Simulation summary

| crystal | symmetry | system | theory | remark | result | observed |
|---|---|---|---|---|---|---|
| Cr5NiPt2N2 | I4/mmm | - | DFT-r2SCAN | - | energy of formation -0.3 eV/atom | - |
| Ti2PtAl3 | R-3m | - | DFT-HSE06 | - | density of states within about 0.2 eV of the Fermi level 0.572 states/eV per atom; shear modulus (Hill average) 103.1 GPa; Young's modulus (Hill average) 252.2 GPa; elastic constant C11 269.6 GPa; elastic constant C12 69.79 GPa; elastic constant C13 91.75 GPa | - |
| ScCu2GaO4 | P-3m1 | P = 4 GPa | PET-OMat-S+D3(BJ) (machine-learned potential) | - | mean lattice thermal conductivity at 300 K 9.185 W/(m K); lattice thermal conductivity across the c axis at 300 K 9.372 W/(m K); lattice thermal conductivity along the c axis at 300 K 8.812 W/(m K); mean lattice thermal conductivity at 300 K with a single isotope of each element 9.254 W/(m K) | - |
| MgZnS2 | I-42d | - | DFT-r2SCAN | - | highest zone-centre vibration of the computed cell 356.2 cm⁻¹ | - |
| LuBr2Cl | P1 | in the unit cell of InBr2Cl | rVV10 | - | lowest optical phonon at the zone centre (negative if imaginary) 48.66 cm⁻¹ | - |
| Ge5C3 | R3m | - | GFN1-xTB (tight binding) | - | volume 16 Å³/atom | - |
| Nb2CuSi2 | Immm | - | MACE-MPA-0 (machine-learned potential) | - | lowest optical phonon at the zone centre (negative if imaginary) 86.96 cm⁻¹ | - |
| Ga3Al2AsSb4 | Imm2 | -0.75% uniaxial strain along [010] | GW (G0W0@HSE06) | - | theoretical band gap 1.3 eV | - |
| Ni2AuCu | Cmmm | - | DFT (LDA) | - | net moment 0.1 μB/atom | - |
| WRu3Al2 | P4/mmm | +1% biaxial strain in the (100) plane | HISS | - | volume 14 Å³/atom | - |
| K2RuO2Cl4 | I4/mmm | - | DFT (LDA) | doubtful | hole mass (harmonic mean over directions) 2.264 m_e | - |
| Cs2NaIrF6 | Fm-3m | - | DFT-HSE06 | - | density 5.734 g/cm³; mean distance to the nearest neighbour 2.285 Å; lattice constant a 8.834 Å; mean distance from the Cs site to its 12 nearest neighbours 3.128 Å | - |
| Ca4Zn | I4/mmm | - | DFT-PBEsol | - | energy of formation -0.1 eV/atom | - |
| Rb4AuHCl2 | P2/m | - | MACE-MPA-0 (machine-learned potential) | - | lowest optical phonon at the zone centre (negative if imaginary) 38.85 cm⁻¹ | - |
| KTlI2 | R3m | +4.5% strain applied along the [11-20] axis | PET-OMat-S (machine-learned potential) | - | lowest optical phonon at the zone centre (negative if imaginary) 30.96 cm⁻¹ | - |
| Hg8SSe7 | P3m1 | - | DFT-PBEsol | - | shear modulus (Hill average) 14.03 GPa; Young's modulus (Hill average) 38.61 GPa; elastic constant C11 71.82 GPa; elastic constant C12 45.88 GPa; elastic constant C13 37.18 GPa; elastic constant C33 83.29 GPa | - |
| Pb2Ge7Si | Cm | - | DFT-HSE06 | - | density of states within about 0.4 eV of the Fermi level 0.053 states/eV per atom | - |
| Ni2PbO4 | Fd-3m | - | SevenNet-0 (machine-learned potential) | - | lowest optical phonon at the zone centre (negative if imaginary) 92.48 cm⁻¹ | - |
| Ag4TeS7 | P1 | (001) biaxial strain, ε = +1.2% | DFT-r2SCAN | - | lowest optical phonon at the zone centre (negative if imaginary) 24.58 cm⁻¹; mean electronic relative permittivity 7.259; long-wavelength refractive index (mean over directions) 2.694 | - |
| Sr2Zn3CdGe2Si2 | C2 | - | DFT-PBEsol | doubtful: the cell and its end members may not have kept one structure | energy of mixing from SrZn2GeSi and SrCd2GeSi in the I4mm structure 11.55 meV/atom | - |
| CdZn7Te8 | P3m1 | - | r2SCAN0 | - | theoretical band gap 2.9 eV | - |
| NaGaSe2 | I-42d | - | mTASK | - | hole mass (harmonic mean over directions) 0.749 m_e | - |
| Ca5NbO6 | C2/m | - | vdW-DF-cx | doubtful: a missing or small moment may come from starting with too little spin, or none | density of states within about 0.4 eV of the Fermi level 0.497 states/eV per atom | - |
| In3AlP4 | Pmm2 | - | DFT-PBEsol | - | theoretical smallest direct gap 1.082 eV | In3AlP4 (alloy, P63mc): band gap 2.05 eV (nanostructure, 300 K, cathodoluminescence) |
| Mg4N2Se | Cmcm | - | DFT-PBEsol | doubtful | static permittivity 18 | - |
| SnGe2 | P-3m1 | (0001) biaxial strain, ε = -1% | DFT-r2SCAN | - | volume 26 Å³/atom | - |
| Be2ZnCdSe4 | I-4 | - | PET-OMAD-S (machine-learned potential) | - | volume 21 Å³/atom | - |
| FrAu3S2 | P-3m1 | - | PET-MAD-S 1.6 (machine-learned potential) | - | lowest optical phonon at the zone centre (negative if imaginary) 35.48 cm⁻¹ | - |
| Ba2ZnTe2F2 | P-4m2 | - | DFT-r2SCAN | - | static permittivity 12 | - |
| LaNiZnAl | R3m | - | PET-OMat-S (machine-learned potential) | without LO-TO splitting | top optical phonon 298 cm-1 | - |
| 3R-MoSSe | - | (0001) biaxial strain, ε = +0.75% | evGW0@PBEsol | doubtful: the step to a band edge, which was taken from another method's bands, may not hold here | theoretical band gap 1.2 eV | MoSSe (P3m1): band gap 1.96 eV (film, 1 layer, 13 K, scanning tunnelling spectroscopy) |
| Ir4Ga3Ge | P4/mmm | - | DFT-PBEsol | - | theoretical band gap 0.0 eV | - |